{"compound": "tetragonal BaO₂", "space_group": "I4/mmm", "system": "+1.5% uniaxial strain along [001]", "method": "revPBE0", "calculated min. direct gap [eV]": 4.730}
{"compound": "lanthanum scandium nitride LaSc₃N₄", "space_group": "P4̄3m", "system": "on the lattice of YSc3N4", "method": "MN15", "calculated bandgap energy [eV]": 4.62}
{"compound": "Ga₄P₂AsSb", "space_group": "Pmm2", "method": "PBEsol", "G_Hill [GPa]": 43.42, "E_VRH [GPa]": 108.0, "Poisson's ratio from the Hill-averaged bulk and shear moduli": 0.244, "empirically estimated Vickers hardness [GPa]": 6.556, "longitudinal sound velocity v_l (polycrystalline) [km/s]": 5.106}
{"compound": "1T-TiSe2", "space_group": "P-3m1", "system": "+3.6% uniaxial strain along [11-20]", "expt.": "unstrained TiSe2 (1T, normal state (1x1x1), P-3m1): band gap 0.08 eV (300 K, ARPES)", "method": "vdW-DF3-opt2", "calculated bandgap energy [eV]": 0.00}
{"compound": "rubidium silver selenide RbAgSe", "space_group": "P4/nmm", "method": "SG4", "CBM effective mass [m_0]": 0.12}
{"compound": "ScAs3S6", "space_group": "R3m", "system": "on the lattice of ScAs3Se6", "method": "HSE06+D3(BJ)", "remark": "without LO-TO splitting", "maximum zone-center phonon frequency (no LO-TO splitting) [1/cm]": 362}
{"compound": "scandium indium aluminum nitride Sc₂In₂AlN₅", "space_group": "R3m", "method": "LDA", "calculated bandgap energy [eV]": 1.66}
{"compound": "BaAlAu2Zn", "space_group": "I-4m2", "method": "HSE06", "calculated bandgap energy [eV]": 0.00}